First-principles data

Compound, Symmetry, System, Method, Remark, Volume [Å³/atom], experimental value
hexagonal zinc sulfide, P63mc, -, HSE06, -, 19.9, "ZnS (16-layer polytype, P63mc): volume = 19.78 Å³/atom (diffraction)"
tetragonal Ir2ZrSi2, I4/mmm, -, PBEsol, -, 15.3, -
MnGaGe, P4/nmm, -, CHGNet 0.3.0 (machine-learned potential), doubtful: it relaxed to a cell whose proportions differ from the given one's by over 8%, 15.6, -
trigonal In2Au2Sb, P3m1, -, PBEsol, -, 23.8, -
trigonal Pt2TaS3Se3, P3m1, -, rev-vdW-DF2, -, 20.5, -
tetragonal Bi2SnIn9, P4/mmm, -, PET-OMat-S (machine-learned potential), -, 28.9, -
Au6CdAs, Pmm2, -, PET-OMat-S (machine-learned potential), -, 18.6, -
orthorhombic WMoNb2V4Se16, Amm2, -, rVV10, -, 21.6, -
monoclinic ZnAg2Si2, C2/m, -, r2SCAN, -, 17.9, -
FeTl5Cd, Ama2, -, PBEsol, -, 24.5, -
Ag2InBi3, Amm2, +1% biaxial strain in the (001) plane, PET-OMat-S (machine-learned potential), doubtful: it relaxed to a cell whose proportions differ from the given one's by over 8%, 27.7, -
AgCo2GaTe4, I-42m, -, SevenNet-0 (machine-learned potential), not the ground state, 27.4, -
orthorhombic InPd2Pt3, Fddd, at 5 GPa, r2SCAN, -, 15.5, -
monoclinic W2TiZrC3, Cm, -, r2SCAN, -, 12.2, -
orthorhombic Al5As3Se3, Pmm2, at 1 GPa, HSE06, -, 23.6, -
TiVRh, P2/c, -, r2SCAN, -, 14.4, -
cubic In2Ge2Te7, Fd-3m, -, PBEsol, -, 31.0, -
orthorhombic RuCoCaGe2, F222, F222 order, SevenNet-0 (machine-learned potential), -, 17.6, -
Cs4CuAgAs2, C2/m, -, r2SCAN, -, 36.1, -
Mg2CdBN3, P63/mmc, -, B1WC, -, 13.5, -
trigonal SnVGe, P3112, -, PBEsol, -, 16.7, -
tetragonal Ge2Pb3ZnO6, P4mm, -, rVV10, -, 17.7, -
monoclinic AuSrO2, C2/m, -, MS-B86bl, -, 16.4, -
Mo2Cr2C3, C2/m, +0.75% uniaxial strain along [010], SevenNet-l3i5 (machine-learned potential), -, 10.9, -